Compound & Symmetry & Case & Method & Remark & Computed band-gap energy [eV] & expt. \\
\hline
GeBiGaS$_{4}$ & I$\bar{4}$m2, tetragonal & - & r2SCAN meta-GGA & - & 0.00 & - \\
Na2O & Pn-3m & - & DFT (PBE) & - & 0.63 & - \\
LiMgSn & P6$_{3}$/mmc, hexagonal & - & r2SCAN+SOC & - & 0.00 & - \\
Co$_{2}$Ni$_{2}$GeSi$_{3}$ & Pm, monoclinic & -1.5% biaxial strain in the (001) plane & DFT (PBEsol) & - & 0.00 & - \\
Co$_{2}$NiCu & R3m, rhombohedral & +0.8% biaxial strain in the (10-10) plane & DFT (PBEsol) & - & 0.00 & - \\
PbCdS2 & I4/mcm & - & HSE06 hybrid DFT & - & 0.50 & - \\
TaS$_{2}$ (tantalum disulfide) & Pnnm, orthorhombic & - & DFT (PBEsol) & - & 0.00 & - \\
Si$_{4}$CGe$_{3}$ & Pm, monoclinic & - & optB88-vdW & - & 0.00 & - \\
MoSSe & P$\bar{6}$m2, hexagonal & - & GFN1-xTB (tight binding) & doubtful: it relaxed to a cell whose proportions differ from the given one's by over 8% & 0.52 & MoSSe (P3m1): band gap = 1.96 eV (film, 1 layer, 13 K, scanning tunnelling spectroscopy) \\
In4Se3S & R3m & - & r2SCAN meta-GGA & - & 0.77 & - \\
ZnPdO$_{2}$ & Pmna, orthorhombic & - & DFT (PBE) & - & 0.90 & - \\
CaS$_{3}$ (calcium trisulfide) & Pmm2, orthorhombic & at 1 GPa & DFT (PBE) & - & 0.00 & - \\
Pb$_{2}$ZrSnO$_{6}$ & P4mm, tetragonal & - & HSE06@PBE & - & 3.54 & - \\
Sn$_{3}$GeSi$_{6}$ & R3m, rhombohedral & - & HSE06 hybrid DFT & - & 0.31 & - \\
CdNiSe2 & R3m & - & DFT (PBE) & - & 0.00 & - \\
NaCl-type cesium bromide & - & -4.5% biaxial strain in the (001) plane, other dimensions held & DFT (PBE) & - & 4.46 & unstrained CsBr (Pm-3m): band gap = 7.3 eV \\
LaCrTeO$_{6}$ & P312, trigonal & - & DFT (PBEsol) & - & 0.80 & - \\
ScGaGeSiO7 & P1 & - & r2SCAN meta-GGA & - & 4.65 & - \\
HfSSe & P63mc & at 1 GPa & rev-vdW-DF2 & - & 0.00 & - \\
B$_{6}$N$_{5}$P & R32, rhombohedral & - & HSE06@PBE & - & 2.65 & - \\
Ti$_{2}$SiGeN$_{4}$O$_{2}$ & P1, triclinic & - & GW (G0W0 from PBE) & - & 4.29 & - \\
CuAu-type copper indium diselenide & - & +2% uniaxial strain along [001] & HSE06 hybrid DFT & - & 0.58 & unstrained CuInSe2 (phase not stated): band gap = 1.04 eV (bulk) \\
Sc$_{2}$Nb$_{2}$CN$_{3}$ & R$\bar{3}$m, rhombohedral & - & DFT-LDA & - & 0.00 & - \\
Cs2SeBr6 & Fm-3m & +2.4% uniaxial strain along [111], other dimensions held & PBE+D3 & - & 1.69 & - \\
h-BN & P63/mmc & +1.2% biaxial strain in the (0001) plane & DFT-LDA & - & 3.27 & unstrained BN (hexagonal, P63/mmc): band gap = 6.4 eV (approximate) \\
2H-zinc sulphide & - & -1.2% biaxial strain in the (11-20) plane & HSE06@PBE & - & 3.27 & unstrained ZnS (2H, P63mc): band gap = 3.91 eV (2 K, gap at Gamma) \\
WMoSe$_{4}$ & - & isolated sheet, +3.6% uniaxial strain in its plane, at right angles to a shortest lattice vector, other dimensions held & HSE06 hybrid DFT & - & 1.88 & - \\
Na$_{2}$HgI$_{4}$ & I$\bar{4}$, tetragonal & on the lattice of Ag2HgI4 & PBE0@PBE & - & 3.87 & - \\
TiSiO$_{4}$ (titanium orthosilicate) & F$\bar{4}$3m, cubic & - & PBEsol0 & - & 6.52 & - \\
Sn$_{2}$Ge$_{3}$SiN$_{8}$ & Cm, monoclinic & -1.2% uniaxial strain along [001] & DFT (PBEsol) & - & 1.21 & - \\
WTiSi$_{2}$ & Pmm2, orthorhombic & +2% biaxial strain in the (001) plane & WC & - & 0.00 & - \\
WMo2ReS8 & Cm & uniaxially strained by -4.5% along [010], zero transverse strain & r2SCAN+D3(BJ) & - & 0.00 & - \\